First-principles data

La₄In₅O₁₃ (space group Pbam, no. 55) / DFT-r2SCAN / crystallographic density Dx: 7.106 g cm⁻³ / avg. NN distance rNN: 2.218 angstrom / unit-cell parameter a: 9.980 angstrom / b lattice parameter: 18.11 angstrom / unit-cell edge length c: 3.458 angstrom / mean first-shell distance at the O site: 2.345 angstrom
Ti₃S₃SeTe₂ (space group Cm, no. 8) / r²SCAN+D3(BJ) / crystallographic density Dx: 4.625 g cm⁻³ / avg. NN distance rNN: 2.514 angstrom / unit-cell parameter a: 6.013 angstrom / b lattice parameter: 10.40 angstrom / unit-cell edge length c: 6.789 angstrom / conventional unit cell angle β: 104.0 deg
Ga₅N₂P₂As (space group F222, no. 22) / DFT-r2SCAN / crystallographic density Dx: 5.120 g cm⁻³ / avg. NN distance rNN: 2.187 angstrom
Pb₂P₂O₇ (space group C2/m, no. 12) / DFT-r2SCAN / crystallographic density Dx: 5.904 g cm⁻³ / avg. NN distance rNN: 1.695 angstrom / unit-cell parameter a: 7.065 angstrom / b lattice parameter: 10.07 angstrom / unit-cell edge length c: 4.724 angstrom / conventional unit cell angle β: 99.91 deg [experimental value: Pb2P2O7 (P-1): density = 6.52 g/cm³]
2H-MoTe2 (space group P63/mmc) / r²SCAN+rVV10 / crystallographic density Dx: 7.540 g cm⁻³ / avg. NN distance rNN: 2.724 angstrom / unit-cell parameter a: 3.546 angstrom / unit-cell edge length c: 14.20 angstrom / mean distance d_avg of the 6 nearest atoms from the Mo site: 2.724 angstrom [experimental value: density = 7.7 g/cm³ (hexagonal, 298 K), a = 3.519, c = 13.963 Å (2H hexagonal, powder, 300 K, X-ray pair distribution function refinement)]
C2H9N4S4P (space group Cc) / rVV10 / crystallographic density Dx: 1.599 g cm⁻³ / avg. NN distance rNN: 1.266 angstrom / unit-cell parameter a: 7.683 angstrom / b lattice parameter: 7.410 angstrom / unit-cell edge length c: 18.16 angstrom / conventional unit cell angle β: 94.10 deg
Pt₆FeCo₅ (space group Immm, no. 71) / DFT-PBEsol / crystallographic density Dx: 15.96 g cm⁻³ / avg. NN distance rNN: 2.567 angstrom / unit-cell parameter a: 4.419 angstrom / b lattice parameter: 5.384 angstrom / unit-cell edge length c: 13.30 angstrom / mean distance d_avg of the 8 nearest atoms from the Pt site: 2.591 angstrom
La₃YAu₄Si₄ (space group C2/m, no. 12) / DFT-r2SCAN / crystallographic density Dx: 8.556 g cm⁻³ / avg. NN distance rNN: 2.733 angstrom / unit-cell parameter a: 18.34 angstrom / b lattice parameter: 4.338 angstrom / unit-cell edge length c: 7.518 angstrom / conventional unit cell angle β: 114.2 deg
In₇NP₆ (space group R3m, no. 160) / DFT-r2SCAN / crystallographic density Dx: 4.915 g cm⁻³ / avg. NN distance rNN: 2.469 angstrom / unit-cell parameter a: 4.091 angstrom / unit-cell edge length c: 70.18 angstrom / mean first-shell distance at the In site: 2.505 angstrom
BaSrHfS4 (space group P21/m) / DFT-HSE06 / crystallographic density Dx: 4.302 g cm⁻³ / avg. NN distance rNN: 2.563 angstrom / unit-cell parameter a: 7.120 angstrom / b lattice parameter: 7.017 angstrom / unit-cell edge length c: 8.630 angstrom / conventional unit cell angle β: 107.8 deg
Sc₂Fe₂CSn₂ (space group C2/m, no. 12), alternating spin-up and spin-down (010) planes / DFT-r2SCAN / crystallographic density Dx: 6.163 g cm⁻³ / avg. NN distance rNN: 2.217 angstrom
Mg₃RuPd₂Pb₃ (space group P-62m, no. 189) / DFT-r2SCAN / crystallographic density Dx: 9.380 g cm⁻³ / avg. NN distance rNN: 2.838 angstrom / unit-cell parameter a: 7.711 angstrom / unit-cell edge length c: 3.466 angstrom / mean distance d_avg of the 4 nearest atoms from the Pb site: 2.784 angstrom
CSe₂ (space group Pnma, no. 62) / r²SCAN+D3(BJ) / crystallographic density Dx: 3.219 g cm⁻³ / avg. NN distance rNN: 1.692 angstrom / b lattice parameter: 6.796 angstrom / unit-cell edge length c: 5.934 angstrom / mean first-shell distance at the Se site: 1.692 angstrom
cubic TiC, uniaxially strained by +0.5% along [110] / DFT-r2SCAN / crystallographic density Dx: 4.875 g cm⁻³ / avg. NN distance rNN: 2.164 angstrom / shortest C–neighbor distance in the first coordination shell: 2.164 angstrom / longest C–X distance (X = first-shell neighbor): 2.171 angstrom / mean lateral strain ε_lat: -0.108 % [experimental value: unstrained TiC (cubic, Fm-3m): density = 4.93 g/cm³ (293 K)]
MnV2B4 (space group Immm) / DFT-PBEsol / crystallographic density Dx: 5.791 g cm⁻³ / avg. NN distance rNN: 1.930 angstrom / unit-cell parameter a: 2.949 angstrom / b lattice parameter: 2.984 angstrom / unit-cell edge length c: 13.04 angstrom / mean distance d_avg of the 7 nearest atoms from the V site: 2.208 angstrom
SrAg2Te2 (space group C2/c) / DFT-HSE06 / crystallographic density Dx: 5.844 g cm⁻³ / avg. NN distance rNN: 2.866 angstrom / unit-cell parameter a: 5.090 angstrom / b lattice parameter: 17.86 angstrom / unit-cell edge length c: 6.995 angstrom / conventional unit cell angle β: 93.58 deg
Ru₉Al (space group P-6m2, no. 187) / DFT-PBEsol / crystallographic density Dx: 11.65 g cm⁻³ / avg. NN distance rNN: 2.618 angstrom / unit-cell parameter a: 2.707 angstrom / unit-cell edge length c: 21.05 angstrom / mean distance d_avg of the 12 nearest atoms from the Al site: 2.659 angstrom
LaF₃ (space group P6₃/mmc, no. 194) / DFT-HSE06 / crystallographic density Dx: 5.900 g cm⁻³ / avg. NN distance rNN: 2.411 angstrom / unit-cell parameter a: 4.163 angstrom / unit-cell edge length c: 7.348 angstrom / mean distance d_avg of the 11 nearest atoms from the La site: 2.574 angstrom [experimental value: a = 4.149 Å (290 K, Z=2 subcell); LaF3 (P-3c1): density = 5.941 g/cm³ (single crystal, 299 K)]
RhZn7 (space group Fm-3m) / DFT-PBEsol / crystallographic density Dx: 8.562 g cm⁻³ / avg. NN distance rNN: 2.679 angstrom / unit-cell parameter a: 7.576 angstrom / mean distance d_avg of the 12 nearest atoms from the Zn site: 2.679 angstrom
Sb2GeTe4 (space group I-4m2) / DFT-r2SCAN / crystallographic density Dx: 6.166 g cm⁻³ / avg. NN distance rNN: 3.009 angstrom / unit-cell parameter a: 6.077 angstrom / unit-cell edge length c: 12.06 angstrom / mean distance d_avg of the 6 nearest atoms from the Sb site: 3.045 angstrom [experimental value: Sb2GeTe4 (stable, layered, R-3m): density = 6.467 g/cm³ (calculated from lattice parameters)]
Mn₄PdFe (space group Amm2, no. 38) / DFT-PBEsol (remark: doubtful) / crystallographic density Dx: 9.506 g cm⁻³ / avg. NN distance rNN: 2.431 angstrom / unit-cell parameter a: 4.004 angstrom / b lattice parameter: 2.528 angstrom / unit-cell edge length c: 13.19 angstrom / mean distance d_avg of the 12 nearest atoms from the Fe site: 2.535 angstrom
Sc₄RuAu₂Ga (space group R-3m, no. 166) / DFT-r2SCAN / crystallographic density Dx: 8.369 g cm⁻³ / avg. NN distance rNN: 2.823 angstrom / unit-cell parameter a: 4.712 angstrom / unit-cell edge length c: 23.05 angstrom / mean distance d_avg of the 8 nearest atoms from the Ru site: 2.834 angstrom
CuTlO₂ (space group P-4m2, no. 115) / DFT-r2SCAN / crystallographic density Dx: 8.698 g cm⁻³ / avg. NN distance rNN: 2.074 angstrom / unit-cell parameter a: 3.699 angstrom / unit-cell edge length c: 4.185 angstrom / mean distance d_avg of the 4 nearest atoms from the O site: 2.137 angstrom
Ag2IrBr6 (space group R-3) / r²SCAN+D3(BJ) / crystallographic density Dx: 6.284 g cm⁻³ / avg. NN distance rNN: 2.556 angstrom / unit-cell parameter a: 6.844 angstrom / unit-cell edge length c: 17.34 angstrom / mean first-shell distance at the Br site: 2.484 angstrom
Ag₄NiPtSe₄ (space group Cm, no. 8) / DFT-PBEsol / crystallographic density Dx: 8.715 g cm⁻³ / avg. NN distance rNN: 2.493 angstrom / unit-cell parameter a: 9.504 angstrom / b lattice parameter: 3.514 angstrom / unit-cell edge length c: 11.42 angstrom / conventional unit cell angle β: 90.64 deg
Ti₈P₂Sb₅As (space group Fmm2, no. 42) / DFT-PBEsol / crystallographic density Dx: 6.075 g cm⁻³ / avg. NN distance rNN: 2.596 angstrom / unit-cell parameter a: 7.571 angstrom / b lattice parameter: 12.33 angstrom / unit-cell edge length c: 13.22 angstrom / mean first-shell distance at the Ti site: 2.790 angstrom
Ag₂HgGeSe₂Te₂ (space group P1, no. 1) / DFT-r2SCAN / crystallographic density Dx: 6.362 g cm⁻³ / avg. NN distance rNN: 2.534 angstrom / unit-cell parameter a: 7.219 angstrom / b lattice parameter: 7.275 angstrom / unit-cell edge length c: 9.157 angstrom
Sr3Li2Zn2Sb4 (space group P-3m1) / DFT-PBEsol / crystallographic density Dx: 5.031 g cm⁻³ / avg. NN distance rNN: 2.888 angstrom / unit-cell parameter a: 4.631 angstrom / unit-cell edge length c: 15.89 angstrom / mean distance d_avg of the 3 nearest atoms from the Li site: 2.674 angstrom
WVSi₃C₅ (space group P3m1, no. 156) / DFT-r2SCAN / crystallographic density Dx: 5.673 g cm⁻³ / avg. NN distance rNN: 1.910 angstrom / unit-cell parameter a: 3.094 angstrom / unit-cell edge length c: 13.39 angstrom / mean distance d_avg of the 4 nearest atoms from the V site: 1.960 angstrom
Ga₃Al₅Sb₇As (space group R3m, no. 160) / DFT-r2SCAN / crystallographic density Dx: 4.638 g cm⁻³ / avg. NN distance rNN: 2.626 angstrom / unit-cell parameter a: 4.318 angstrom / unit-cell edge length c: 84.58 angstrom / mean distance d_avg of the 4 nearest atoms from the Sb site: 2.656 angstrom
Os₄Rh₅ (space group I4/mmm, no. 139) / DFT-r2SCAN / crystallographic density Dx: 16.97 g cm⁻³ / avg. NN distance rNN: 2.636 angstrom / unit-cell parameter a: 8.094 angstrom / unit-cell edge length c: 3.811 angstrom / mean distance d_avg of the 12 nearest atoms from the Rh site: 2.710 angstrom
Hf₃Si (space group Cmcm, no. 63) / DFT-r2SCAN / crystallographic density Dx: 12.25 g cm⁻³ / avg. NN distance rNN: 2.908 angstrom / unit-cell parameter a: 5.834 angstrom / b lattice parameter: 10.87 angstrom / unit-cell edge length c: 4.821 angstrom / mean distance d_avg of the 12 nearest atoms from the Si site: 2.992 angstrom